Calculated properties

| Formula | Symmetry | System | Method | Calculated bandgap [eV] | experiment |
|---|---|---|---|---|---|
| cubic AlLaO3 | - | +2% [110] uniaxial strain | GW (G₀W₀@PBE) | 4.50 | unstrained AlLaO3 (perovskite, R-3c): band gap = 5.6 eV |
| LaMn2Ge2C | P4/mmm, no. 123 | - | TPSS | 0.00 | - |
| Ga2TeSe | P-3m1 | - | GW (G₀W₀@PBE) | 0.98 | GaTe0.5Se0.5 (alloy, monoclinic, C2/m): band gap = 1.8 eV (nanostructure, photoluminescence) |
| VMo2Si6 | Fmmm | +3% biaxial strain in the (100) plane | WC | 0.00 | - |
| In2GaAlS6 | P-6m2, no. 187 | - | SCAN | 0.80 | - |
| NbRu | P-6m2, no. 187 | using the NbCu cell parameters | GGA-PBE | 0.00 | - |
| BaCa2Sn3O9 | P4/mmm | on the lattice of BaSr2Sn3O9 | PBE0@PBE | 3.53 | - |
| PtNiCu2Al4 | Pmmm | +2% biaxial strain in the (001) plane, other dimensions held | GGA-PBEsol | 0.00 | - |